Computed values

Crystal & Symmetry & Case & Theory & Remark & Calculated E_gap [eV] & measured \\
\hline
triclinic Ga2Si2S3O3 & P1, no. 1 & on the lattice of Al2Si2S3O3 & HSE & - & 2.83 & - \\
Na2Mg2PSb & P4mm & - & HSE & - & 1.46 & - \\
In3Se2S2 & C2/m & -1.5% biaxial strain in the (001) plane & GGA-PBEsol & - & 0.00 & - \\
cubic SrCaMgGa & F-43m, no. 216 & - & HSE & - & 0.00 & - \\
triclinic Mg2Cd2Se2TeS & P1, no. 1 & - & HSE & - & 2.43 & - \\
half-Heusler ErPtBi & - & on the lattice of ErPtSb & HSE & doubtful: the run may have ended in a false, metastable or unconverged electronic or spin state & 0.00 & - \\
Sn6SiO8 & F-43m & at 7.5 GPa & LDA & - & 0.80 & - \\
tetragonal Mg2AuIn & P4/mmm, no. 123 & - & HSE & - & 0.00 & - \\
trigonal ordered MoS0.5Se1.5 & P-3m1, no. 164 & on the lattice of Ti2SSe3 & HSE & - & 0.00 & - \\
NiB & Pnma & - & PBEsol+DMFT & - & 0.00 & NiB (Cmcm): band gap = 0 eV (metallic, no gap) \\
2H beta-gallium monoselenide & - & started as P63/mmc & HSE06+D3(BJ) & - & 1.89 & band gap = 1.94 eV (photoconductivity onset) \\
ScAlO3 & R3c & - & LDA (VWN) & - & 4.63 & - \\